Simulation summary

CuGdSTe (space group R-3m, No. 166), uniaxial ε_[0001] = +1%, ε_⊥ = 0 by PBEsol -> mean nearest-neighbor separation 2.650 Å, min. S–1NN distance 2.662 Å, first-shell S bond distance (max.) 2.838 Å
TaPdHg2 (space group P4/mmm), on the lattice of ZrPdHg2 by TPSS (remark: doubtful) -> Fermi velocity averaged over the Fermi surface 3.250 10⁵ m/s
Fe-Co-Pt compound Fe2Co7Pt3 (space group Cm, No. 8) by BEEF-vdW (remark: doubtful: it includes the strain energy of another functional's geometry) -> E_f 0.00 eV per atom
Co-Cu compound Co7Cu (space group Fm-3m, No. 225) by PBEsol -> mean atomic volume 10.5 Å^3/atom
YScAsSb (space group R3m, No. 160) by MACE-MPA-0 (machine-learned potential) -> lowest optical-branch frequency at the BZ center (negative for an imaginary mode) 121.5 cm-1
β-quartz silica by MACE-MPA-0+D3(BJ) (machine-learned potential) -> relative total energy (P1 phase taken as zero) -50.89 meV atom⁻¹
SrCu2SiS4 (space group P-42c), at 4.5 GPa by HSE06 -> calculated direct band gap 2.105 eV [observed: SrCu2SiS4 (P31) at ambient pressure: smallest direct gap 3.4 eV (powder, diffuse reflectance)]
zirconium sulfide (Zr2S3) (space group C2/m, No. 12) by LDA -> mean density of states in a window of roughly ±0.2 eV centred on E_F 0.485 states/eV per atom
nickeline (nickel arsenide), biaxial ε_∥ = +1.5%, (0001) plane by LDA -> lowest optical-branch frequency at the BZ center (negative for an imaginary mode) 103.4 cm-1
Ta-W-Co compound Ta2WCo5 (space group Pmmm, No. 47), at 4 gigapascals by r²SCAN -> calculated energy gap 0.00 eV
ZnAl4As4S (space group R3m) by HSE06 -> mass density 3.755 g/cc, mean nearest-neighbor separation 2.405 Å, unit-cell edge length a 3.989 Å, c-axis length 48.62 Å, mean distance between the aluminum site and the 4 closest atoms 2.438 Å
Hf-Ti-Mn-Pd compound Hf6TiMnPd4 (space group I4mm, No. 107) by r²SCAN (remark: not the ground state; doubtful) -> magnetic moment 0.19 μ_B/atom